Calculated properties

| Formula | Symmetry | System | Method | Remark | Result |
|---|---|---|---|---|---|
| ErCl$_{3}$ | R32, No. 155 | - | HSE06 | 4f levels left out | calculated minimum direct band gap 5.79 eV |
| InAu$_{2}$La$_{2}$Sb | I-42d, No. 122 | - | PBE | - | mass density 8.72 g/cm³; E$_{compound}$ − E$_{competing}$ phases 28 meV atom⁻¹; crystal binding energy relative to isolated atoms 4.13 eV per atom |
| Ga$_{2}$CoMn$_{5}$ | Pmm2, No. 25 | - | r2SCAN | - | mass density 7.13 g/cm³; crystal binding energy relative to isolated atoms 3.49 eV per atom; total density of states (TDOS) at E$_{F}$ 0.61 per eV per atom |
| HfBi$_{2}$O$_{4}$Br$_{2}$ | I4/mmm, No. 139 | - | r2SCANh | - | calculated energy band gap 3.3 eV |
| β1-Ni$_{3}$Si | - | - | r2SCAN | - | average volume per atom 10 Å³/atom |
| CrMnNaCl$_{6}$ | R3, No. 146 | - | PBE | - | average volume per atom 25 Å³/atom |
| La2NiMnO6 | P21/c | - | PBE | - | formation energy from the elements -2.4 eV per atom |
| Zn$_{2}$Pt$_{3}$Sr | P6/mmm, No. 191 | - | r2SCAN | - | average volume per atom 18 Å³/atom |
| KFe2F6 | Cmmm | - | r2SCAN | - | mass density 3.48 g/cm³; crystal binding energy relative to isolated atoms 4.42 eV per atom |
| NaEuTi2O6 | Cm | - | the Hubbard-I limit (on PBEsol, with multiplets scaled to measurement) | - | Ln valence from DFT+Hubbard-I 3; Δ$_{CT}$ (occupied bands → 4f states) 2.66 eV |
| Ho3Mg3RhGa2H | Amm2 | - | r2SCAN | - | mass density 6.90 g/cm³; total density of states (TDOS) at E$_{F}$ 0.456 per eV per atom |
| LiMnScF7 | Cc | - | r2SCAN+U | - | mass density 3.36 g/cm³; E$_{compound}$ − E$_{competing}$ phases 29 meV atom⁻¹ |
| WSrO$_{4}$ | P6$_{4}$22, No. 181 | - | PBE | - | average volume per atom 21 Å³/atom |
| CdCaSr | P4/mbm, No. 127 | - | r2SCAN | - | net spin moment 0.0 μ_B/atom |
| CaLiF$_{3}$ | R-3c, No. 167 | - | PBE | - | net spin moment 0.0 μ_B/atom |
| ZnBaS$_{2}$ | Cmc2$_{1}$, No. 36 | - | HSEsol | - | calculated minimum direct band gap 2.96 eV; mass density 4.60 g/cm³; E$_{compound}$ − E$_{competing}$ phases 34 meV atom⁻¹ |
| Pt$_{5}$Hf$_{2}$Sc$_{2}$U | Cmcm, No. 63 | - | r2SCAN | - | net spin moment 0.0 μ_B/atom |
| FeCoLiO$_{3}$ | C2/c, No. 15 | - | r2SCAN+U | - | mass density 5.11 g/cm³; E$_{compound}$ − E$_{competing}$ phases 9 meV atom⁻¹ |
| ZnTbCsSe$_{3}$ | Cmcm, No. 63 | - | HSEsol | 4f moments left out | net spin moment 0.0 μ_B/atom |
| Ag2PdBr3Cl3 | P31m | - | r2SCAN | - | formation energy from the elements -0.5 eV per atom |
| Co$_{3}$Ta | I4/mmm, No. 139 | - | r2SCAN | - | formation energy from the elements 0.0 eV per atom |
| double perovskite LuNaCs$_{2}$Br$_{6}$ | - | - | r2SCAN | - | electronic dielectric permittivity ε$_{el}$ (r2SCAN meta-GGA) 2.88 |
| UAsP | P4/nmm | - | r2SCAN | - | −ΔE for reaction with Fe(s) 0.45 eV per atom; mass of Fe taken up in step 1 relative to initial sample mass 12.2 % |
| VUF$_{6}$ | Fm-3m, No. 225 | - | the learned potential PET-OMATPES, at its own relaxed structure and not DFT's | - | V$_{0}$ (MLIP-relaxed structure) 18.98 Å³/atom; E$_{f}$ (MLIP energies, MLIP-relaxed geometries) -3.631 eV per atom; energy relative to competing phases from a machine-learning potential at its own optimized geometries -4 meV atom⁻¹ |
| Y$_{4}$Ba$_{3}$O$_{9}$ | R3, No. 146 | - | r2SCAN | - | mass density 5.55 g/cm³; crystal binding energy relative to isolated atoms 6.48 eV per atom |
| Cu$_{2}$Ni$_{6}$O$_{9}$H$_{2}$ | C2/m, No. 12 | - | r2SCAN+rVV10 | - | mass density 6.24 g/cm³; crystal binding energy relative to isolated atoms 4.65 eV per atom |
| spinel Ni$_{3}$O$_{4}$ | - | double counting: following, kelvin: 600 | PBEsol+DMFT at 600 K, paramagnetic | - | DMFT-calculated electronic gap of the paramagnet 3.3 eV; largest screened local moment along one axis from paramagnetic DMFT 3.8 Bohr magnetons; largest single-axis instantaneous local moment from dynamical mean-field theory 3.80 Bohr magnetons |
| TlBCl4 | P-421c | - | r2SCAN | - | net spin moment 0.0 μ_B/atom |
| SnTi$_{2}$Sb$_{3}$ | Cmcm, No. 63 | - | r2SCAN | - | B$_{0}$ 92 GPa |
| Na2Hg(CO3)2 | R-3 | - | HSE06 | - | net spin moment 0.0 μ_B/atom |
| YOs3B2 | P6/mmm | - | r2SCAN | - | net spin moment 0.0 μ_B/atom |
| CaLaMn2O6 | P21/m | - | r2SCAN | - | calculated energy band gap 0.0 eV |